Computed values

| Formula | Space group | Case | Theory | Remark | Result | expt. |
|---|---|---|---|---|---|---|
| Mg₂Zn₂SnWO₈ | C2/m, monoclinic | - | DFT-PBEsol | without LO-TO splitting | ω_max(Γ) 639 cm⁻¹ | - |
| Cs₂CaI₂Cl₂ | I4/mmm, tetragonal | - | DFT (r2SCAN) | doubtful: the cell and its end members may not have kept one structure | alloy formation enthalpy from the I4/mmm parent compounds Cs₂CaI₄ and Cs₂CaCl₄ 76.91 meV atom⁻¹ | - |
| Na₂Mg₂SbBi | P4mm, tetragonal | - | optPBE-vdW | - | CBM effective mass 0.07 m_0 | - |
| half-Heusler LiAlSi | - | - | B3LYP | - | computed energy gap 1.51 eV | - |
| BaMgSe₂ | Cmcm, orthorhombic | - | DFT (r2SCAN) | - | ρ 4.455 g/cc; mean nearest-neighbour (NN) spacing 2.740 angstrom; cell length a 4.318 angstrom; cell parameter along the b axis 14.71 angstrom; c-axis length 7.501 angstrom; mean Se-site bond distance (CN = 2) 2.552 angstrom | - |
| Sc₃TiIr₄ | P4/mmm, tetragonal | - | MACE-MPA-0 (machine-learned potential) | doubtful: it relaxed to a cell whose proportions differ from the given one's by over 8% | polycrystalline shear modulus in the Voigt-Reuss-Hill approximation 52.04 GPa; VRH Young's modulus 141.5 GPa; elastic stiffness constant C11 215.9 GPa; elastic stiffness constant C12 146.1 GPa; elastic stiffness constant C13 151.0 GPa; elastic stiffness constant C33 190.0 GPa | - |
| ZrSi2O6 | P-31m | on the lattice of ZrGe2O6 | DFT (r2SCAN) | - | mean nearest-neighbour (NN) spacing 1.877 angstrom; mean Si-site bond distance (CN = 6) 1.837 angstrom | - |
| SnSi2Ge3 | I-4m2 | -2% uniaxial strain along [001] | GFN1-xTB (tight binding) | - | volume per atom 24.4 Å^3/atom | - |
| 1T-VTe₂ | - | -3% biaxial strain in the (0001) plane | DFT (LDA) | doubtful | energy difference ΔE with respect to the unstrained lattice 14.26 meV atom⁻¹; mean in-plane stress (negative in compression) -3.119 GPa | - |
| La₄Pt | P2/m, monoclinic | - | DFT-PBEsol | - | Debye temperature from elastic constants 111.0 K | - |
| LiInS₂ | Pmn2₁, orthorhombic | - | PET-OMAD-S (machine-learned potential) | - | lowest optical phonon frequency at Γ (imaginary shown as negative) 56.93 cm⁻¹; lattice thermal conductivity (κ_xx + κ_yy + κ_zz)/3 at 300 K 5.343 W m-1 K-1; lattice thermal conductivity (κ_xx + κ_yy + κ_zz)/3 at 300 K with one isotope per element 5.372 W m-1 K-1 | LiInS2 (Pna21): thermal conductivity 0.076 W/(cm K) |
| Rh6GaSn | Cmmm | - | DFT (r2SCAN) | - | ρ 11.57 g/cc; mean nearest-neighbour (NN) spacing 2.702 angstrom; cell length a 5.550 angstrom; cell parameter along the b axis 7.481 angstrom; c-axis length 5.569 angstrom; average distance from Sn to its 12 nearest neighbors 2.750 angstrom | - |
| La₂SeF₂Cl₂ | R3̄m, rhombohedral | - | PET-MAD-S 1.6+D3(BJ) (machine-learned potential) | - | lowest optical phonon frequency at Γ (imaginary shown as negative) 52.89 cm⁻¹ | - |
| RhSn2 | I4/mcm | +2% biaxial strain in the (001) plane | HISS | - | average DOS within approximately ±0.2 eV of the Fermi level 0.264 states/eV per atom; mean in-plane stress (negative in compression) 5.158 GPa | - |
| Zr3Ta2Al | Cmmm | - | hybrid DFT (HSE06) | - | volume per atom 20.3 Å^3/atom | - |
| SiGe | Imm2, orthorhombic | -1.6% biaxial strain in the (001) plane | DFT-PBEsol | - | lowest optical phonon frequency at Γ (imaginary shown as negative) 91.55 cm⁻¹ | - |
| Ru5Ni | P-6m2 | - | DFT-PBEsol | without LO-TO splitting | ω_max(Γ) 275 cm⁻¹ | - |
| Ti3MoN4 | P-6m2 | - | HISS+SOC | - | volume per atom 9.5 Å^3/atom | - |
| fluorite-type PtSn₂ | - | +1% biaxial strain in the (111) plane | DFT (r2SCAN) | - | volume per atom 22.9 Å^3/atom | unstrained PtSn2 (Fm-3m): volume 22.25 Å³/atom (diffraction) |
| TiCu3 | Pm-3m | - | DFT (r2SCAN) | - | volume per atom 13.1 Å^3/atom | - |
| wurtzite-stannite Cu₂ZnSiS₄ | - | -0.75% biaxial strain in the (001) plane | DFT (r2SCAN) | - | distance from Cu to its farthest first-shell neighbor 2.294 angstrom; ε_zz (z normal to the (001) plane) 0.439 % | - |
| NaYSe2 | P-3m1 | - | mBEEF | - | volume per atom 26.0 Å^3/atom | - |
| GeSc₄STe₆ | P3̄m1, trigonal | - | rVV10 | - | ΔH_f -1.06 eV per atom | - |
| CsHgInBr6 | P312 | - | DFT (LDA) | doubtful | hole effective mass m_h* harmonically averaged over directions 2.716 m_0 | - |